tetragonal Sr2MnFeO6 (#123) by DFT (PBEsol) (remark: doubtful) -> electronic density of states near the Fermi level (within about 0.2 eV) 0.252 states/eV per atom, spin polarisation near the Fermi level 46.62 %
hexagonal KCo2Zn9 (#191) by MACE-MPA-0 (machine-learned potential) (remark: without LO-TO splitting) -> top zone-centre optical mode 294 cm^-1
tetragonal K2TaNbO6 (#123), +1% equibiaxial strain in (001) by PET-OMat-S (machine-learned potential) -> total energy per atom referenced to zero strain 3.418 meV per atom, average in-plane stress (tensile positive) 4.065 GPa
monoclinic Ga3AlO6 (#8), -1.5% biaxial (001) strain at constant perpendicular cell length by DFT (LDA) -> calculated smallest direct gap 2.852 eV; vs experiment: Al0.5Ga1.5O3 (alloy, monoclinic beta, C2/m): band gap 5.15 eV (film, XPS energy loss onset)
rhombohedral InAlO3 (#160), -0.75% equibiaxial strain in (10-10) by DFT (PBE) -> min. optical phonon freq. at Γ (imag. as negative) 178.2 cm^-1
spinel CdIn2S4 by DFT (PBEsol) -> calculated band gap 1.2 eV; vs experiment: band gap 2.28 eV (spinel, 300 K, indirect, allowed, optical)
trigonal Cu2CdSnO4 (#164) by WC -> calculated band gap 0.0 eV
orthorhombic InSc3N4 (#31), lattice parameters set to InGa3N4 values by r²SCAN+rVV10 -> calculated band gap 3.5 eV
Hg2SSe (Amm2) by r²SCAN+rVV10 -> electronic density of states near the Fermi level (within about 0.2 eV) 0.327 states/eV per atom, ⟨vF⟩ 5.568 10⁵ m/s
ZrMo2O8, two-dimensional structure, +3.2% in-plane uniaxial strain perpendicular to the shortest lattice vector, other dimensions fixed by DFT (PBEsol) -> total energy per atom referenced to zero strain 4.505 meV per atom, 2D uniaxial stress σ (positive in tension) 1.978 N/m
PbGeSSe (Pm), -1.2% biaxial strain in the (001) plane by rev-vdW-DF2 -> cell length a 4.331 Å, b-axis lattice constant 3.992 Å, cell length c 11.42 Å, calculated density 6.574 g cm⁻³, average nearest-neighbour interatomic distance 2.652 Å, shortest Se nearest-neighbour distance 2.608 Å
B11 TiAg, external pressure of 3 GPa by DFT (PBEsol) -> volume 16 Å³ per atom; vs experiment: TiAg (P4/mmm) at ambient pressure: volume 17.17 Å³/atom (diffraction)
tetragonal LaFe4Ni5In2 (#127) by DFT (PBE) -> largest atomic spin magnetic moment 2.470 μ_B
trigonal Sn3Ge2Si (#156) by DFT (PBEsol) -> cell length a 4.270 Å, cell length c 10.66 Å, calculated density 5.222 g cm⁻³, average nearest-neighbour interatomic distance 2.576 Å
Ta2NbCN2 (Imm2), +1% biaxial strain in the (001) plane by vdW-DF-C09 -> electronic density of states near the Fermi level (within about 0.4 eV) 0.242 states/eV per atom
rhombohedral Rb2O6IBr (#160), +1.5% equibiaxial strain in (10-10) by PET-OMat-S+D3(BJ) (machine-learned potential) -> volume 19 Å³ per atom
PtCu2Al (P2/m) by revTPSS -> volume 13 Å³ per atom
In3GaSe3S (P3m1), at 2 GPa by r²SCAN+rVV10 -> min. optical phonon freq. at Γ (imag. as negative) 26.13 cm^-1
BCT-ZnO by revPBE+D3(BJ) -> volume 13 Å³ per atom; vs experiment: ZnO (P63mc): volume 11.90 Å³/atom (293 K, diffraction)
AgBiS2 (R-3m) by WC (remark: without LO-TO splitting) -> top zone-centre optical mode 256 cm^-1
tetragonal Sr3ZrHf2O9 (#123), -1.5% equibiaxial strain in (001) by PET-MAD-S 1.6 (machine-learned potential) -> total energy per atom referenced to zero strain 8.209 meV per atom, average in-plane stress (tensile positive) -6.422 GPa
ZnNi2O4 spinel by hybrid DFT (HSE06) -> calculated band gap 0.0 eV
tetragonal MnFeAl4O8 (#119) by PBE+U -> cell length a 5.826 Å, cell length c 8.343 Å
rhombohedral Zr3CN (#161), +1% equibiaxial strain in (0001) by DFT (PBEsol) -> volume 15 Å³ per atom
WP (I41md) by PET-MAD-S 1.6 (machine-learned potential) -> VRH shear modulus G 112.4 GPa, modulus of elasticity (Hill average) 293.7 GPa, elastic constant C11 412.4 GPa, elastic constant C12 209.2 GPa, elastic constant C13 179.7 GPa, elastic constant C33 337.9 GPa
tetragonal BaSrO4 (#97) by DFT (PBEsol) -> formation energy per atom -1.8 eV/atom
tetragonal AsSi2TaO8 (#119) by MACE-MPA-0 (machine-learned potential) -> formation energy per atom -2.4 eV/atom
monoclinic W2Mo2SeTe7 (#6), -2% equibiaxial strain in (001) by PBE+D3(BJ) -> distance from tungsten to the furthest atom in its first coordination sphere 2.801 Å, strain perpendicular to the (001) plane 3.356 %
orthorhombic ZrMoSi4 (#22) by MACE-MPA-0 (machine-learned potential) (remark: without LO-TO splitting) -> top zone-centre optical mode 369 cm^-1
orthorhombic Sc4Al3N7 (#71) by DFT (PBEsol) -> volume 10 Å³ per atom
C40 NbSi2 (P6422) by MACE-MPA-0 (machine-learned potential) -> volume 15 Å³ per atom; vs experiment: volume 14.60 Å³/atom (diffraction)
Sn4SiGeP8 (Pm) by DFT (r2SCAN) -> formation energy per atom 0.2 eV/atom